{"compound": "Ag1 Mo1 O5 Sc1", "space_group": "No. 194", "method": "r²SCAN", "ρ [g/cm3]": 4.31, "decomposition energy (negative if stable) [meV per atom]": 45, "cohesive energy per atom [eV atom⁻¹]": 5.63}
{"compound": "Au1 Cu4 O4 P1", "space_group": "No. 82", "method": "r2SCAN+rVV10", "ρ [g/cm3]": 6.92, "decomposition energy (negative if stable) [meV per atom]": 256, "cohesive energy per atom [eV atom⁻¹]": 4.40}
{"compound": "F1 Mn1 Se3 V1", "space_group": "No. 8", "method": "r2SCAN+rVV10", "remark": "the magnetic order is undecided", "magnetic moment [Bohr magnetons per atom]": 0.83}
{"compound": "N4 Sr2 Ti1 Zn2", "space_group": "No. 60", "method": "r²SCAN", "theoretical Eg^dir [eV]": 2.59}
{"compound": "LiMn2O4", "space_group": "Imma", "experiment": "LiMn2O4 (Fd-3m): band gap 1.2 eV", "method": "r2SCANh", "electronic band gap (r2SCANh hybrid meta-GGA) [eV]": 1.60, "ΔEg (smallest vertical gap minus band gap, r²SCANh) [eV]": 0.08}
{"compound": "C5 Cr1 Ti4", "space_group": "No. 87", "method": "r²SCAN", "theoretical bandgap energy [eV]": 0.00}
{"compound": "Ge1 Mn8 Nb4 Sn3", "space_group": "No. 221", "method": "r²SCAN", "max. atomic moment [μ_B]": 3.43, "spontaneous magnetization [T]": 0.99, "abs((N_↑ − N_↓)/(N_↑ + N_↓)) at EF [%]": 31, "min(E_non-FM) − EFM [meV per magnetic atom]": 153}
{"compound": "BaZrWN4", "space_group": "P1", "method": "r²SCAN", "ΔEf [eV atom⁻¹]": -1.22}
{"compound": "Cu2 Ni1 O5 W1", "space_group": "No. 2", "method": "r2SCAN+U", "theoretical bandgap energy [eV]": 0.47}
{"compound": "Al1 Cl4 O2 W1", "space_group": "No. 12", "method": "r2SCAN+U+rVV10", "ΔEf [eV atom⁻¹]": -1.81}
{"compound": "O7 Ta2 Ti1", "space_group": "No. 15", "system": "ISPIN = 1", "method": "r2SCAN+rVV10", "theoretical Eg^dir [eV]": 2.76}
{"compound": "MgSO4·5H2O", "space_group": "No. 2", "system": "(111) slab", "method": "r2SCAN+rVV10", "E_surf [J/m^2]": 0.35}
{"compound": "TlGaAs2", "space_group": "I-42d", "method": "r2SCAN+rVV10", "ρ [g/cm3]": 6.77, "decomposition energy (negative if stable) [meV per atom]": 65, "cohesive energy per atom [eV atom⁻¹]": 3.04, "DOS at EF [per eV per atom]": 0.00}
{"compound": "Ni1 Pt1 S2", "space_group": "No. 84", "method": "r2SCAN+rVV10", "ρ [g/cm3]": 8.41, "decomposition energy (negative if stable) [meV per atom]": 35, "cohesive energy per atom [eV atom⁻¹]": 4.77}
{"compound": "Li1 S4 Ti2 V1", "space_group": "No. 164", "method": "r²SCAN", "max. atomic moment [μ_B]": 2.13, "spontaneous magnetization [T]": 0.00, "abs((N_↑ − N_↓)/(N_↑ + N_↓)) at EF [%]": 0.00}
{"compound": "Ru1 Si3 W2", "space_group": "No. 4", "method": "r²SCAN", "ΔEf [eV atom⁻¹]": -0.27}
{"compound": "Ca1 Cu3 O4", "space_group": "No. 223", "method": "r2SCAN+U", "stabilisation energy of spiral magnetic order with respect to the lowest-energy collinear order [meV per magnetic atom]": 0.0, "twist rate of the spin spiral [° per nm]": 0, "spin-spiral turn angle between the closest neighbors that turn, measured from collinear alignment [degrees]": 0.00, "fraction of the spin-twist energy cost canceled by competing exchange interactions [%]": 85}
{"compound": "In1 Pt1 S4", "space_group": "No. 12", "method": "r2SCAN+rVV10", "ρ [g/cm3]": 5.74, "decomposition energy (negative if stable) [meV per atom]": 93, "cohesive energy per atom [eV atom⁻¹]": 3.96}
{"compound": "Co1 Ga6 Mn1", "space_group": "No. 65", "method": "r²SCAN", "G-modulus [GPa]": 64, "elastic modulus [GPa]": 156}
{"compound": "Co1 Ni2 Sn2", "space_group": "No. 62", "system": "double counting: fixed, bands: pbesol, kelvin: 600", "method": "PBEsol+DMFT at 600 K with a fixed double counting", "magnetic-ion PDOS normalized to the total DOS at the poorer DMFT gap edge (0 when the gap is absent or determined by a wide band) [%]": 0.00}
{"compound": "Cu1 F5 Mo1", "space_group": "No. 15", "method": "r2SCAN+U", "max. atomic moment [μ_B]": 1.69, "spontaneous magnetization [T]": 0.00}
{"compound": "Cr2 Fe3 O6", "space_group": "No. 2", "method": "r2SCAN+U", "max. atomic moment [μ_B]": 3.38, "spontaneous magnetization [T]": 0.00, "min(E_non-FM) − EFM [meV per magnetic atom]": -16}
{"compound": "Gd1 O6 Sc3", "space_group": "No. 11", "method": "r²SCAN", "V/N [Å³ per atom]": 11.7}
{"compound": "Cu2RuO5", "space_group": "Imma", "method": "r²SCAN", "max. atomic moment [μ_B]": 0.50, "spontaneous magnetization [T]": 0.00, "abs((N_↑ − N_↓)/(N_↑ + N_↓)) at EF [%]": 0.00, "min(E_non-FM) − EFM [meV per magnetic atom]": -9}
{"compound": "CuIn2Si2N5", "space_group": "R-3m", "method": "r²SCAN", "magnetic moment [Bohr magnetons per atom]": 0.00}
{"compound": "Cu4 Y3", "space_group": "No. 63", "method": "r²SCAN", "ΔEf [eV atom⁻¹]": -0.20}
{"compound": "Ag2 F1 O1", "space_group": "No. 63", "method": "r²SCAN", "ΔEf [eV atom⁻¹]": -0.65}
{"compound": "I6 N4 O5 Y4 Zr4", "space_group": "No. 115", "method": "HSE", "theoretical Eg^dir [eV]": 2.43, "theoretical Eg (with SOC) [eV]": 2.18}
{"compound": "H3 Pr1", "space_group": "No. 12", "method": "GGA-PBEsol", "bulk modulus [GPa]": 83}
{"compound": "Ga1 Ge1 Mn2 Zr1", "space_group": "No. 107", "method": "r²SCAN", "min(E_non-FM) − EFM [meV per magnetic atom]": -36}
{"compound": "Fe9 O14", "space_group": "No. 2", "method": "r2SCAN+U", "ρ [g/cm3]": 5.15, "decomposition energy (negative if stable) [meV per atom]": 42}
{"compound": "In1 Rh2 V1", "space_group": "No. 225", "system": "(221) slab", "method": "r²SCAN", "WF [eV]": 3.99}